PET-OMat-S (machine-learned potential) predicts that ZnBiS$_{2}$I (space group #12) has an isotropic shear modulus μ (Hill approximation) of 15.22 GPa, a Hill Young's modulus E$_{H}$ of 37.46 GPa, a Hill-averaged Poisson ratio of 0.231, a longitudinal sound speed in the polycrystalline material of 2.705 km s⁻¹, a transverse sound velocity v$_{t}$ of the polycrystalline aggregate of 1.601 km s⁻¹ and a θ$_{D}$ from elastic constants of 178.1 K.
GFN1-xTB (tight binding) gives Ga2O3 (space group R-3) (at 9 GPa) a volume of 10 Å3/atom. In experiments on Ga2O3 (C2/m) at ambient pressure, the volume is 10.44 Å³/atom (273 K, diffraction).
PET-MAD-S 1.6 (machine-learned potential) gives Sc$_{6}$AgAuIn$_{4}$ (space group #139) a formation energy of -0.5 eV/atom.
WC gives Ca$_{3}$CdO$_{4}$ (space group #47) an effective mass of electrons of 0.34 mₑ.
GGA-PBEsol gives KAlH$_{2}$ (space group #63) a volume of 19 Å3/atom.
MACE-MPA-0 (machine-learned potential) gives VNi5 (space group P-62m) a lowest Γ-point phonon frequency excluding acoustic modes (imaginary reported as negative) of 152.6 1/cm.
GGA-PBEsol gives AuSn$_{2}$In (space group #119) a formation energy of 0.0 eV/atom.
PBEsol+D3(BJ) gives CuGa$_{3}$Sb$_{2}$Se$_{2}$ (space group #115) a calculated E$_{gap}$ of 0.0 eV.